| Crystal | Space group | Case | Method | Remark | Result | expt. |
|---|---|---|---|---|---|---|
| PbTiO2S | P4/mmm, #123 | - | PBEsol | doubtful: the gap is so narrow that the bands may be crossed or inverted | computed smallest direct gap 0.101 eV | - |
| Ti2MoCu3 | P3m1 | - | LDA | - | density 7.980 g/cm³; mean distance to the nearest neighbour 2.586 Å; lattice constant a 2.624 Å; lattice constant c 13.34 Å; mean distance from the Mo site to its 12 nearest neighbours 2.704 Å | - |
| HfZrO4 | Pmmn | +2% uniaxial strain along [010] | PBEsol | - | computed smallest direct gap 3.999 eV | - |
| C | - | isolated sheet, +0.5% in-plane uniaxial strain perpendicular to the shortest lattice vector | rSCAN | - | work function 4.34 eV | - |
| PtIr2Al6 | Pmmm, #47 | (001) in-plane biaxial strain of -0.5% | PBEsol | - | longest distance from Pt to its first shell of neighbours 2.791 Å; strain normal to the (001) plane 0.241 % | - |
| Pb2HgSe3 | Immm | - | LDA | doubtful: it includes the strain energy of another functional's geometry | formation energy -0.32 eV/atom | - |
| Cs2PbGeBr6 | Fm-3m, #225 | - | HSE06 | - | computed band gap 1.45 eV | - |
| WGeSi | I4mm, #107 | (001) in-plane biaxial strain of -1% | PET-OMat-S (machine-learned potential) | - | energy relative to the unstrained cell 3.810 meV/atom; mean in-plane stress, positive in tension -4.389 GPa | - |
| NiY2O4 | I4/mmm, #139 | - | HSE06 | - | net magnetic moment 0.29 μB/atom | - |
| cubic Mg2Sn | - | external pressure of 4 GPa | SevenNet-l3i5 (machine-learned potential) | - | volume 24.3 Å³/atom | Mg2Sn (Fm-3m) at ambient pressure: volume 25.73 Å³/atom (diffraction) |
| W2NbCN2 | Pm | - | MACE-MPA-0 (machine-learned potential) | - | lowest optical phonon at the zone centre (negative if imaginary) 69.03 cm⁻¹ | - |
| YAgO3 | P63cm, #185 | external pressure of 8 GPa | PET-OMat-S (machine-learned potential) | - | volume 13.3 Å³/atom | - |
| wurtzite InP | P63mc | - | WC | - | mean electron effective mass 0.03 m_e | InP (P63mc): electron mass 0.078 m_e (nanostructure, along c, magneto-photoluminescence up to 29 T) |
| Al2NP | R3m, #160 | - | PBEsol | - | lowest optical phonon at the zone centre (negative if imaginary) 147.5 cm⁻¹ | - |
| AlGa3O6 | Cm, #8 | (001) biaxial strain, ε∥ = +1.5%, ε⊥ = 0 | HSE06@PBE | - | computed band gap 4.25 eV | Al0.5Ga1.5O3 (alloy, monoclinic beta, C2/m): band gap 5.15 eV (film, XPS energy loss onset) |
| WMnZnAl9 | P-6m2, #187 | - | revPBE | - | density of states within about 0.4 eV of the Fermi level 0.435 states/eV per atom; spin polarisation near the Fermi level -11.12 %; largest spin moment on one atom 1.580 μB | - |
| TlI | Fm-3m, #225 | - | r²SCAN+rVV10 | - | energy relative to the CsCl type structure 7.77 meV/atom | - |
| tetragonal HfO2 | - | (001) in-plane biaxial strain of -1% | PET-OMat-S (machine-learned potential) | without LO-TO splitting | highest zone-center phonon frequency 680 cm-1 | unstrained HfO2 (P21/c): highest zone-centre phonon 773 cm⁻¹ (Raman scattering) |
| GeSi5N8 | Pm, #6 | - | MACE-MPA-0 (machine-learned potential) | - | volume 10.9 Å³/atom | - |
| zinc-blende ZnS | F-43m | - | r²SCAN+rVV10 | - | volume 19.3 Å³/atom | volume 20.51 Å³/atom (diffraction) |
| InGaAl2O6 | Cm | +0.5% uniaxial strain along [001] | HSE06@PBE | - | computed band gap 4.50 eV | - |
| Sc2ZrN2S2 | P-6m2, #187 | - | PBE | - | formation energy -1.40 eV/atom | - |
| Pb2SnNb3O9 | P-3m1, #164 | (0001) in-plane biaxial strain of +1.6% | r²SCAN | - | volume 13.4 Å³/atom | - |
| β-Li3N | - | (10-10) in-plane biaxial strain of +2.25% | PBE | - | mean electronic relative permittivity 5.411; long-wavelength refractive index (mean over directions) 2.326 | unstrained Li3N (P6/mmm): refractive index 2.12 (at 589 nm) |
| CuSe2NbO7 | Cmcm, #63 | - | PBE+D3(BJ) | - | volume 13.5 Å³/atom | - |
| VW2NbS8 | Pmm2, #25 | (010) biaxial strain, ε∥ = +1.6%, ε⊥ = 0 | PBE+D3(BJ) | - | computed band gap 0.00 eV | - |
| Ag2PdO2 | Immm, #71 | external pressure of 4 GPa | WC | - | lowest optical phonon at the zone centre (negative if imaginary) 33.37 cm⁻¹ | - |
| w-BN | P63mc, #186 | - | PET-OMat-S+D3(BJ) (machine-learned potential) | - | bulk modulus 378 GPa | bulk modulus 400 GPa (wurtzite, 300 K) |
| HfS2 | - | isolated sheet | PBE | - | mean in-plane Young's modulus of the sheet 82.22 N/m | - |
| GdLaB12 | P4/mmm, #123 | - | PBE+U | - | net magnetic moment 0.00 μB/atom | - |
| In7AlN8 | Pm, #6 | - | PET-OMAD-S (machine-learned potential) | without LO-TO splitting | highest zone-center phonon frequency 661 cm-1 | - |
| MgCdS2 | R-3m | -0.75% biaxial strain in the (0001) plane | LDA | - | hole mass (harmonic mean over directions) 0.700 m_e; energy relative to the unstrained cell 1.016 meV/atom; mean in-plane stress, positive in tension -1.192 GPa | - |